Calculated properties

compound	symmetry	system	functional	remark	mean atomic volume [Å^3/atom]	lab value
In3AlO6	R3	+1.6% biaxial strain in the (0001) plane	PBE	-	12.2	-
Si3C	R3m, #160	P = 15 GPa	GFN1-xTB (tight binding)	doubtful: it relaxed to a cell whose proportions differ from the given one's by over 8%	14.6	-
VHgF4	I41md, #109	-	PBE+U	-	16.1	-
C40 vanadium disilicide	-	-	r2SCAN	-	12.5	volume 12.82 Å³/atom (diffraction)
Ir3TiO8	P2/m, #10	uniaxial [001] strain of +3%	vdW-DF2	-	11.6	-
Ti3TaSi2Ge2	Pmmm, #47	uniaxial [010] strain of +1.5%	PBE	-	15.9	-
ZnTe5	Pmna, #53	-	PBEsol	-	27.6	-
Ga2SbBr	P-6m2	-	LDA	-	28.0	-
rutile germanium dioxide	P42/mnm, #136	-	MACE-MPA-0 (machine-learned potential)	-	9.7	volume 9.26 Å³/atom (diffraction)
GaInPAs	P3m1, #156	-2.4% (0001) biaxial strain	MACE-MPA-0 (machine-learned potential)	-	24.4	-
GeSi3C3Sn	P3m1	at 6 GPa	LDA	-	13.2	-
Sb	Pm-3m	at 1 GPa	PBE	-	29.6	Sb (Pm-3m) at ambient pressure: volume 31.55 Å³/atom (diffraction)
PdPtCoMn	Pmm2, #25	uniaxial [100] strain of -1%	PET-OMat-S (machine-learned potential)	-	14.0	-
Cu2OSe	P-6m2	at 6 GPa	PBE	-	15.1	-
Zn2CdS2Se	I-4m2, #119	uniaxial [100] strain of -1%	optB88-vdW	-	23.2	-
barium peroxide (BaO2)	Pnma, #62	-	PBEsol	-	16.3	BaO2 (I4/mmm): volume 16.52 Å³/atom (diffraction)
Pt3PbCaO8	R3m, #160	uniaxial [11-20] strain of +1.5%	PET-OMat-S (machine-learned potential)	-	14.4	-
NbRbS3	Amm2, #38	-	SevenNet-l3i5 (machine-learned potential)	-	25.3	-
TiZrLaKO6	P2/m, #10	P = 6 GPa	PBE	-	12.8	-
antifluorite magnesium plumbide	-	uniaxial [001] strain of +3%	EAM (force field)	-	30.5	unstrained Mg2Pb (Fm-3m): volume 26.38 Å³/atom (293 K, diffraction)
SnHfSr2O6	I4/m, #87	-	PBEsol	-	13.4	-
Cu2ThSi2	P4/nmm, #129	-	PET-MAD-S 1.6 (machine-learned potential)	-	16.5	-
Ni3Ir3Mn2	P4mm, #99	-	PET-OMat-S (machine-learned potential)	-	12.7	-
SnHfCa2O6	Fm-3m, #225	-	PBE	-	13.6	-
NiCo3Cs4F12	I4/mmm, #139	-	PBE+U	-	15.6	-
MoTaSe2Te2	P3m1, #156	+1.2% (0001) biaxial strain	LDA	-	22.8	-
Sn2Ge5Si5	P3m1, #156	uniaxial [11-20] strain of +2%	GFN1-xTB (tight binding)	-	24.7	-
Na4H3F	Pm-3m, #221	uniaxial [110] strain of +1%	PBEsol	-	13.4	-
SnSiGe2	P3m1	-	PBE	-	25.9	-
BiSbSeTe2	C2/m, #12	C2/m-ordered, unlike-pair fraction 67%	PBEsol+D3(BJ)	-	29.1	-
TaRb3O8	I-42m, #121	-	LDA	-	15.4	volume 16.76 Å³/atom (diffraction)
Ni2PtPdSi4	Pm, #6	uniaxial [010] strain of +4.5%	PET-OMat-S (machine-learned potential)	-	13.8	-